First-principles data

Q: What does DFT (PBEsol) give for Ba2FeNbO6 (P4/mmm) (remark: not the ground state)?
A: The net magnetic moment μ is 0.4 μB per atom.

Task: estimate the PBE+U result for EuPdAl4 (Pmma).
Answer: net magnetic moment μ 0.0 μB per atom

Task: estimate the PBE+D3(BJ) result for Li2CuO2 (Imm2).
Answer: net magnetic moment μ 0.2 μB per atom
Experimentally, Li2CuO2 (Immm) has a saturation moment per atom of 0.198 μB (single crystal, in a saturating field, 1.45 K, pulsed-field magnetization to 60 T).

Q: What does DFT (PBEsol) give for Cr2SbTe (P-6m2) (biaxially strained by -1.2% in the (0001) plane)?
A: The net magnetic moment μ is 1.5 μB per atom.

Task: estimate the r2SCAN meta-GGA result for AgMnGeO4 (P6222).
Answer: net magnetic moment μ 0.2 μB per atom

Task: estimate the WC result for RuOs (Cmmm) (cell parameters taken from RuFe).
Answer: net magnetic moment μ 0.0 μB per atom

Q: What does HSE06 hybrid DFT give for CoCO3 (R-3c) (uniaxial strain ε = +1.5% along [0001])?
A: The net magnetic moment μ is 0.0 μB per atom.

Q: What does PBE+D3(BJ) give for CuZnCl4 (P-4m2)?
A: The net magnetic moment μ is 0.2 μB per atom.

Task: estimate the AM05 result for Cu2NCl (P3m1).
Answer: net magnetic moment μ 0.2 μB per atom

Task: estimate the DFT (PBE) result for Cr3SiO8 (Pmmm) (+2.4% axial strain along [001] at fixed cross-section).
Answer: net magnetic moment μ 0.5 μB per atom

Task: estimate the DFT (PBE) result for CoCu2Al (P4/mmm).
Answer: net magnetic moment μ 0.3 μB per atom

Q: What does DFT (PBE) give for VCr2AlO6 (R3) (remark: not the ground state)?
A: The net magnetic moment μ is 0.8 μB per atom.